Calculated properties

Crystal; Space group; System; Theory; Theoretical band gap [eV]; experiment
BaCu2O2; I41/amd; -; DFT-HSE06; 2.6; -
Rb2UHfSe6; Fm-3m; no spin; r²SCAN+rVV10; 0.2; -
NaSi; #218; -; DD-r²SCANH; 1.5; -
Tl6Au5Te6; #2; -; r²SCAN+rVV10; 0.0; -
LuY(BO3)2; #14; -; DFT-PBE; 4.8; -
CoTcO3; #70; -; r²SCAN+U; 1.5; -
K2SiAs2; #72; -; DFT-HSE06; 1.7; -
ZnPt(CN)6; #225; -; DFT-r2SCAN; 5.4; -
Cs2Ag2SnTe4; #72; -; r²SCAN+rVV10; 1.1; -
YbLu2O4; Fd-3m; -; r²SCANh; 1.3; -
Fe3Cr2O7F7; #8; -; DFT-PBE; 0.3; -
Os4GeSi3; #146; -; DFT-HSE06; 1.1; -
CsCdSb; #194; -; HSE06 with spin-orbit coupling; 0.6; -
L10 MnIr; -; -; DFT-r2SCAN; 0.0; -
AgSbSe2; #166; -; HSEsol; 0.1; AgSbSe2 (Fm-3m): band gap = 0.58 eV (298 K)
Na3BS3; #15; -; DFT-HSE06; 3.6; -
K3Nb3O6(BO3)2; #157; -; DFT-r2SCAN; 2.9; -
La3AcN2Te3; Cm; -; r²SCANh; 1.7; -
hexagonal CsCdBr3; -; -; HSEsol; 4.1; optical gap = 4.1 eV (experimental value quoted from earlier work)
Ca4Se3Cl2; #12; -; DD-r²SCANH with spin-orbit coupling; 4.6; -
LaNI; #12; -; r²SCAN+rVV10; 1.1; -
PbICl; #62; -; r²SCAN+rVV10; 3.1; -
RbInSe2; #122; -; r²SCANh; 2.4; -
Sr2NH2(NH2); Imm2; -; DD-RSH-CAM with spin-orbit coupling; 4.8; -